DFT results

According to r²SCAN, Li<sub>4</sub>BaMgSi<sub>2</sub> (Pmm2) (under biaxial strain of -1.2% in the (100) plane) has a calculated energy band gap of 0.00 eV.
At the GLLB-SC level, BaSi<sub>6</sub>N<sub>8</sub> (Imm2) (+3.6% shear deformation between [001] and [010]) shows a calculated energy band gap of 5.68 eV.
According to HSE06@PBE, a freestanding sheet of InGe<sub>2</sub>SbS<sub>5</sub> (ε<sub>biax</sub> = +3.6% in plane) has a calculated energy band gap of 1.10 eV.
At the HSE06@PBE level, ZnGeO2 (Pnma) (on the lattice of SnGeO2) shows a calculated energy band gap of 2.37 eV.
At the vdW-DF2 level, L12 Fe3Ga (Pm-3m) (spins ferromagnetic) shows a calculated energy band gap of 0.00 eV.
According to r²SCAN, Hf<sub>4</sub>C<sub>3</sub>N (R-3m) (under biaxial strain of +0.5% in the (0001) plane) has a calculated energy band gap of 0.00 eV.
At the PBE0@PBE level, ordered SnS<sub>0.5</sub>Se<sub>0.5</sub> (Amm2) shows a calculated energy band gap of 1.33 eV.
At the GGA-PBEsol level, In6Se7 (P21/m) (-2.25% biaxial strain in the (100) plane, other dimensions held) shows a calculated energy band gap of 0.00 eV. When unstrained In6Se7 (monoclinic, In6Te7 type, P21/m) is measured, the band gap is 0.34 eV (indirect).
At the HSE06@PBE level, wurtzite SiC shows a calculated energy band gap of 3.20 eV. In experiments on it, the band gap is 3.2 eV (2H).
At the HSE level, Cu<sub>2</sub>Al<sub>2</sub>SbPCl<sub>2</sub> (C2) (under biaxial strain of +1.6% in the (100) plane) shows a calculated energy band gap of 2.17 eV.
According to LDA, CrZnSSe (Cm) (remark: not the ground state) has a calculated energy band gap of 0.00 eV.
At the GGA-PBEsol level, HgBiO2 (P63/mmc) (at 6 GPa) shows a calculated energy band gap of 0.00 eV.
At the GGA-PBE level, MgZnGaAl<sub>3</sub>O<sub>8</sub> (R3m) (under biaxial strain of +1.6% in the (0001) plane) shows a calculated energy band gap of 3.74 eV.
At the HSEsol level, rutile TiO<sub>2</sub> (uniaxial [001] strain of +2.4%, laterally clamped) shows a calculated energy band gap of 3.20 eV. In experiments on unstrained TiO2 (rutile, P42/mnm), the band gap is 3.05 eV.
At the GGA-PBEsol level, ordered TiSi<sub>0.25</sub>Ge<sub>0.75</sub> (Pmm2) shows a calculated energy band gap of 0.00 eV.
At the GGA-PBE level, Ti<sub>3</sub>V<sub>2</sub>Si<sub>3</sub> (P6<sub>3</sub>/mcm) (under biaxial strain of -1% in the (10-10) plane) shows a calculated energy band gap of 0.00 eV.